DFT results

With CHGNet 0.3.0 (machine-learned potential), we obtain for FeO6RuSr in P-31c ((0001) in-plane biaxial strain of -4.5%) an average volume per atom of 13.2 Å³ per atom. With HSE06, we obtain for Ba2Pb4HfO8 in I4/mmm (at 9 GPa) an average volume per atom of 17.3 Å³ per atom. With r²SCAN, we obtain for Ge3Ni2Si in Aem2 (1.5 GPa) an average volume per atom of 14.2 Å³ per atom. With HSE06, we obtain for InN8ScY6 in P2/m an average volume per atom of 13.8 Å³ per atom. With WC, we obtain for O6Pb2SnZr in Pmm2 an average volume per atom of 14.3 Å³ per atom. With PBEsol, we obtain for MgPbSSe in P-6m2 (+1.6% biaxial strain in the (0001) plane) an average volume per atom of 23.5 Å³ per atom. Calculations on Ag2Br4Ca in C2/m with r²SCAN yield an average volume per atom of 30.1 Å³ per atom. With HSE06+D3(BJ), we obtain for C10H20MgO12 in P-1 (1.5 GPa) an average volume per atom of 8.0 Å³ per atom. In experiments on C10H20MgO12 (P-1) at ambient pressure, the volume is 8.84 Å³/atom (296 K, diffraction). With r²SCAN, we obtain for BaO6Ru2Sr in Imm2 (ε_[001] = +1.5%, uniaxial) an average volume per atom of 12.7 Å³ per atom. Calculations on C3H7NO2 in P-1 with HSE06+D3 (remark: doubtful: two programs disagree under rVV10) yield an average volume per atom of 9.0 Å³ per atom. Experimentally, C3H7NO2 (P-1) has a volume of 9.91 Å³/atom (diffraction). Calculations on Nb5Pb in Cmmm ((010) in-plane biaxial strain of -0.5%) with r²SCAN yield an average volume per atom of 18.8 Å³ per atom. With r²SCAN, we obtain for HfPd8 in I4/mmm (ε_[001] = +3%, uniaxial) an average volume per atom of 15.4 Å³ per atom. Calculations on Ge3O8Zr in C2/m with LDA yield an average volume per atom of 9.9 Å³ per atom. With PBEsol, we obtain for Al2CaP2 in P6_3/mmc an average volume per atom of 21.0 Å³ per atom. With LDA, we obtain for AlGaN2 in R-3m an average volume per atom of 8.7 Å³ per atom. Calculations on titanium(IV) carbide in P-6m2 with r²SCAN yield an average volume per atom of 10.8 Å³ per atom. Experimentally, TiC (Fm-3m) has a volume of 10.13 Å³/atom (diffraction). Calculations on SrCa2As2 in P-3m1 with PBEsol yield an average volume per atom of 29.6 Å³ per atom. With PET-OMat-S (machine-learned potential), we obtain for hexagonal CsVCl3 in P63/mmc an average volume per atom of 29.8 Å³ per atom. Experimentally, it has a volume of 27.28 Å³/atom (diffraction). Calculations on GeSiSn in P-3m1 with SevenNet-l3i5 (machine-learned potential) yield an average volume per atom of 25.9 Å³ per atom. Calculations on Al3In2N5 in Immm with SevenNet-0 (machine-learned potential) yield an average volume per atom of 10.6 Å³ per atom. Calculations on BaCaO6Ti2 in Pmm2 ((100) in-plane biaxial strain of +1.2%) with PBEsol yield an average volume per atom of 12.3 Å³ per atom. With rev-vdW-DF2, we obtain for titanium disulphide in C2/m an average volume per atom of 19.1 Å³ per atom. When TiS2 (P-3m1) is measured, the volume is 18.96 Å³/atom (diffraction). With r2SCAN+rVV10, we obtain for Al4Cu2NiPt in Pmmm an average volume per atom of 12.9 Å³ per atom. With PBEsol, we obtain for Cs2PbTe2 in Ibam an average volume per atom of 49.1 Å³ per atom. Calculations on C4H5F3O3 in P-1 (6 GPa) with rVV10 yield an average volume per atom of 7.8 Å³ per atom. Calculations on AuNi2Zn in P4/mmm (5 GPa) with HSE06 (remark: doubtful: the cell isn't fully relaxed) yield an average volume per atom of 13.2 Å³ per atom. Calculations on BePSbSn in Cc with PET-MAD-S 1.6 (machine-learned potential) yield an average volume per atom of 23.6 Å³ per atom. With HSE06, we obtain for GeMnSc in Pnma (remark: not the ground state) an average volume per atom of 18.2 Å³ per atom. Calculations on CIrMgMnRu in Pmmm with r²SCAN (remark: not the ground state) yield an average volume per atom of 13.2 Å³ per atom. With r²SCAN, we obtain for Ti6In6P2N in C2/m an average volume per atom of 19.0 Å³ per atom. With HSE12s, we obtain for AgAlRhTi in I-4m2 an average volume per atom of 15.1 Å³ per atom. With PBEsol, we obtain for CaO5Sr4 in C2/m an average volume per atom of 16.3 Å³ per atom.